Calculated properties

In experiments on ScB2 (P6/mmm), the volume is 10.08 Å³/atom (diffraction). We ran r2SCAN on AlB2-type ScB<sub>2</sub> and found that its atomic volume is 10.1 A^3/atom.
We ran PBE+D3(BJ) on WMoS2Se2 (Pm) (-1% biaxial strain in the (001) plane) and found that its electron band mass is 0.54 m₀.
When GaInSc<sub>4</sub>Al<sub>2</sub>N<sub>8</sub> (Cmmm, #65) is calculated with PBEsol, the atomic volume is 10.5 A^3/atom.
We ran PET-OMat-S (machine-learned potential) on VTiCrN<sub>3</sub> (P-3m1, #164) (remark: without LO-TO splitting) and found that its highest Γ-point phonon frequency is 581 cm^-1.
We ran PBEsol on Suzuki phase MgLi<sub>6</sub>F<sub>8</sub> ((110) biaxial strain, ε<sub>∥</sub> = +2%, ε<sub>⊥</sub> = 0) and found that its mean nearest-neighbour distance is 2.009 angstrom, its shortest F nearest-neighbour distance is 1.949 angstrom and its distance from fluorine to the furthest atom in its first coordination sphere is 2.092 angstrom.
When tetragonal ZrOS (-2% [110] uniaxial strain) is calculated with PBE (remark: without LO-TO splitting), the highest Γ-point phonon frequency is 579 cm^-1.
In experiments on ZnS (P63mc), the band gap is 3.85 eV (4H). When 4H-ZnS (starting from the P63mc structure) is calculated with HSEsol, the computed minimum direct band gap is 3.374 eV.
We ran PBE+D3(BJ) on GaAuSTe (R3m, #160) (1 GPa) and found that its a-axis lattice constant is 4.173 angstrom, its unit-cell edge length c is 19.90 angstrom, its density ρ is 7.076 g/cm³, its mean nearest-neighbour distance is 2.397 angstrom, its shortest Ga nearest-neighbour distance is 2.239 angstrom and its distance from gallium to the furthest atom in its first coordination sphere is 2.239 angstrom.